Calculations on trigonal Ga$_4$TeSe$_3$ (space group P3m1, #156) (under uniaxial strain of -0.75% in the [1-100] direction) with PET-OMAD-S+D3(BJ) (machine-learned potential) yield a ΔE vs. the undeformed cell of 0.332 meV/atom and a uniaxial tensile stress (negative in compression) of -0.592 GPa.
With r2SCAN, we obtain for tetragonal InBAs$_2$ (space group P-4m2, #115) ((001) plane strained biaxially by +3%) (remark: without LO-TO splitting) a highest Γ-point phonon frequency of 563 cm-1.
With PBE, we obtain for monoclinic Ni$_3$Ca$_4$C$_5$ (space group C2/m, #12) a calculated k-mesh bandgap (can be wider than the actual bandgap, values under 0.1 eV given as 0) of 0.00 eV.
Calculations on hexagonal cobalt(II) selenide (space group P6$_3$/mmc, #194) with PBE yield an electronic density of states near the Fermi level (within about 0.2 eV) of 0.903 states/eV per atom and a Fermi velocity averaged over the Fermi surface of 3.164 10⁵ m/s.
With PBEsol, we obtain for orthorhombic Cs$_4$Ge$_3$S$_3$ (space group Fmm2, #42) (P = 0.5 GPa) a calculated VBM–CBM gap of 0.00 eV.
Calculations on Cd2CrGe2 (space group Imm2) with r2SCAN yield a net magnetization of 0.76 μB per atom.
Calculations on cubic SnCdLi$_2$ (space group Fm-3m, #225) with r2SCAN yield a ΔE$_f$ of -0.32 eV per atom.
Calculations on trigonal Ga$_3$InS$_4$ (space group P3m1, #156) with PBEsol+D3(BJ) yield an effective mass of electrons of 0.17 m₀.
Calculations on Ba2OS (space group R-3m) (+2% biaxial strain in the (0001) plane) with PBEsol (remark: without LO-TO splitting) yield a highest Γ-point phonon frequency of 279 cm-1.
Calculations on K2NiF4-type Ba2RuO4 (space group I4/mmm) (-2% uniaxial strain along [100]) with PBEsol yield a c of 13.41 Å, a density of 7.057 g/cm³, an average distance from each atom to its closest neighbor of 2.193 Å, a minimum first-shell distance around Ba of 2.681 Å, a longest Ba bond length in the first coordination shell of 2.797 Å and an average Poisson strain of 0.806 %. In the lab, unstrained Ba2RuO4 (I4/mmm) shows a = 3.99, c = 13.43 Å (powder, X-ray diffraction).
Calculations on orthorhombic Zr$_2$BiLiSe$_6$ (space group Pmm2, #25) (P = 2 GPa) with PBEsol yield a cell parameter a of 5.077 Å, a b of 10.21 Å, a c of 5.246 Å, a density of 5.324 g/cm³, an average distance from each atom to its closest neighbor of 2.566 Å and a minimum first-shell distance around Bi of 2.782 Å.
With rev-vdW-DF2, we obtain for hexagonal MoSnSe$_4$ (space group P-6m2, #187) ((0001) plane strained biaxially by +0.75%) a calculated VBM–CBM gap of 0.00 eV.
With PBE, we obtain for rhombohedral Al$_2$GaInO$_6$ (space group R3, #146) ((0001) plane strained biaxially by +0.8%) (remark: doubtful) a harmonic average of the effective mass of holes over crystal directions of 3.772 m₀.
Calculations on TiNbO4 (space group Pmn21) (-2.4% biaxial strain in the (100) plane) with SevenNet-l3i5 (machine-learned potential) yield a volume of 11.2 Å³ per atom.
With PET-OMat-S (machine-learned potential), we obtain for orthorhombic MnPdPtCo (space group Pmmm, #47) (remark: not the ground state) a B$_0$ of 139 GPa.
Calculations on antiperovskite AlSc$_3$C with revPBE yield a volume of 18.7 Å³ per atom.
Calculations on tetragonal CaNa$_2$NI (space group P4/mmm, #123) with PBE yield a softest optical mode frequency at q = 0 (negative if unstable) of 61.44 cm-1.
Calculations on tetragonal Mg$_3$Ca (space group I4/mmm, #139) (cell parameters taken from CaAg$_3$) with PBE yield an electronic density of states near the Fermi level (within about 0.2 eV) of 0.623 states/eV per atom and a Fermi velocity averaged over the Fermi surface of 5.653 10⁵ m/s.
Calculations on trigonal Ga$_3$SbAs$_2$ (space group P3m1, #156) with PET-MAD-S 1.6 (machine-learned potential) yield a softest optical mode frequency at q = 0 (negative if unstable) of 50.69 cm-1.
With Stillinger-Weber (force field), we obtain for hexagonal ZnHgSe$_2$ (space group P6$_3$mc, #186) a softest optical mode frequency at q = 0 (negative if unstable) of 31.10 cm-1.
Calculations on defect chalcopyrite zinc thiogallate ((001) plane strained biaxially by +2%) with AM05 yield an effective mass of electrons of 0.22 m₀.
Calculations on Ta2NbN3 (space group P63/mmc) with PET-OMat-S (machine-learned potential) yield a Voigt–Reuss–Hill shear modulus of 180.4 GPa, a Young's modulus E in the Hill approximation of 455.0 GPa, an elastic constant C$_{11}$ of 495.9 GPa, an elastic constant C$_{12}$ of 207.0 GPa, an elastic constant C$_{13}$ of 199.6 GPa and an elastic constant C$_{33}$ of 676.4 GPa.
Calculations on antifluorite dirhodium phosphide with PBEsol yield a density of 9.544 g/cm³, an average distance from each atom to its closest neighbor of 2.374 Å, a cell parameter a of 5.483 Å and a Rh-site bond length averaged over the 4 nearest neighbours of 2.374 Å. In experiments on it, the density is 9.13 g/cm³ (cubic) and a = 5.516 Å.
With PBEsol, we obtain for cubic ordered Rb0.5K0.5Ag (space group #225) (external pressure of 2 GPa) a calculated VBM–CBM gap of 0.00 eV.